Calculated properties

| compound | space group | method | lowest direct exciton binding energy [eV] | energy of the first bright exciton [eV] | n(589 nm) with excitonic effects | observed |
|---|---|---|---|---|---|---|
| NaH₂N | P2₁/m | G0W0+BSE | 0.852 | 4.387 | 1.686 | - |
| CaSrBaF₆ | Imm2 | G0W0+BSE | 1.194 | 8.881 | 1.507 | CaSrBaF6 (alloy, Fm-3m): refractive index = 1.4458 (at 1539 nm, prism critical-angle refractometry) |